Computed values

Q: What does DFT-r2SCAN give for Al3 As2 N1 in I-4m2, tetragonal (-1.5% uniaxial strain along [110])?
A: The atomic volume is 17.6 Å³/atom.

Q: What does GAM give for NiPtAl2 in P4/mmm (-1.6% uniaxial strain along [001])?
A: The atomic volume is 13.5 Å³/atom.

Task: estimate the DFT-r2SCAN result for Cu1 Mg3 Zn2 in P4/mmm, tetragonal.
Answer: atomic volume 16.6 Å³/atom

Task: estimate the SCAN result for Cu3 Te2 in P4mm, tetragonal.
Answer: atomic volume 19.1 Å³/atom

Q: What does DFT-PBEsol give for MnFeGa2 in Fm-3m?
A: The atomic volume is 12.1 Å³/atom.

Task: estimate the rVV10 result for Cu2MoBr6 in R-3 (+1.2% biaxial strain in the (0001) plane).
Answer: atomic volume 26.6 Å³/atom

Q: What does DFT-r2SCAN give for Pb2GeTe2F2 in P-4m2?
A: The atomic volume is 25.9 Å³/atom.

Task: estimate the rMS-RPBEl result for Br2 Fr1 K1 Na1 O1 Rb1 in Imm2, orthorhombic.
Answer: atomic volume 36.9 Å³/atom

Q: What does DFT-PBEsol give for C1 Si3 in Pmn21, orthorhombic?
A: The atomic volume is 14.3 Å³/atom.

Task: estimate the DFT-HSE06 result for Ag1 La1 O1 Se1 in P4/nmm, tetragonal (-2% uniaxial strain along [001]).
Answer: atomic volume 19.9 Å³/atom

In experiments on unstrained Ta3N5 (Cmcm), the volume is 12.73 Å³/atom (diffraction).
Task: estimate the DFT-PBEsol result for anosovite-type Ta3N5 (+1.5% biaxial strain in the (010) plane).
Answer: atomic volume 12.9 Å³/atom

Task: estimate the MACE-MPA-0 (machine-learned potential) result for La2Cr4Si3GeC2 in I4mm.
Answer: atomic volume 14.9 Å³/atom

When SnO2 (P42/mnm) is measured, the volume is 11.92 Å³/atom (diffraction).
Task: estimate the PET-MAD-S 1.6 (machine-learned potential) result for rutile SnO2 in P42/mnm, tetragonal.
Answer: atomic volume 12.1 Å³/atom

Task: estimate the DFT-PBEsol result for Al3 Sb1 Te2 in Immm, orthorhombic.
Answer: atomic volume 23.7 Å³/atom

Experiment gives HgSe (F-43m) a volume of 27.98 Å³/atom (diffraction).
Task: estimate the MACE-MPA-0 (machine-learned potential) result for zinc-blende HgSe.
Answer: atomic volume 31.1 Å³/atom

Q: What does DFT-r2SCAN give for Cs3 Fr1 H4 Pt2 in Amm2, orthorhombic?
A: The atomic volume is 26.7 Å³/atom.

Task: estimate the DFT-r2SCAN result for As1 In7 N2 P4 in R3m, rhombohedral.
Answer: atomic volume 23.0 Å³/atom

Task: estimate the MS0 result for BaAl3Si in I4mm.
Answer: atomic volume 22.4 Å³/atom

Task: estimate the DFT-PBEsol result for ordered NaBr0.5Cl0.5 in Cmmm, orthorhombic.
Answer: atomic volume 33.5 Å³/atom

Q: What does DFT-r2SCAN give for At3 Cs1 Rb2 in P-3m1, trigonal (+0.5% biaxial strain in the (0001) plane)?
A: The atomic volume is 57.4 Å³/atom.

Q: What does DFT-r2SCAN give for As1 N1 O1 Th2 in P3m1, trigonal?
A: The atomic volume is 19.9 Å³/atom.

Q: What does DFT-PBEsol give for Gd1 O1 Si1 in C2/m, monoclinic (+2% uniaxial strain along [11-20])?
A: The atomic volume is 17.5 Å³/atom.

In the lab, unstrained Al2Si4O11 (P-1) shows a volume of 13.02 Å³/atom (diffraction).
Q: What does rVV10 give for pyrophyllite dehydroxylate (Al2Si4O11) (+0.75% uniaxial strain along [010])?
A: The atomic volume is 13.2 Å³/atom.

Task: estimate the N12 result for ordered W0.5Mo0.5O3 in R3m, rhombohedral.
Answer: atomic volume 13.9 Å³/atom

Q: What does SevenNet-l3i5 (machine-learned potential) give for Al1 Au1 Ta1 in P63/mmc, hexagonal?
A: The atomic volume is 16.8 Å³/atom.

Q: What does PET-MAD-S 1.6 (machine-learned potential) give for Mg2 Pt1 Sn1 Sr1 in Fmm2, orthorhombic?
A: The atomic volume is 24.7 Å³/atom.

Q: What does PET-OMAD-S (machine-learned potential) give for Al1 Y2 Zn1 in Fm-3m, cubic?
A: The atomic volume is 22.4 Å³/atom.

Task: estimate the DFT-PBEsol result for Al1 Ga1 S4 Zn1 in I-4, tetragonal.
Answer: atomic volume 20.4 Å³/atom

Task: estimate the DFT-HSE06 result for LaNiSb2 in P4/nmm (+0.5% biaxial strain in the (110) plane).
Answer: atomic volume 24.5 Å³/atom

Q: What does DFT-r2SCAN give for Cu1 In1 Se4 Sn1 in I-4, tetragonal?
A: The atomic volume is 27.1 Å³/atom.

Task: estimate the DFT (LDA) result for Mg1 N2 Ti1 in R-3m, rhombohedral (at 4.5 GPa).
Answer: atomic volume 9.3 Å³/atom

Q: What does OFR2 give for Cs1 O4 Rb2 Re1 in I-4, tetragonal (+1.6% biaxial strain in the (001) plane)?
A: The atomic volume is 21.6 Å³/atom.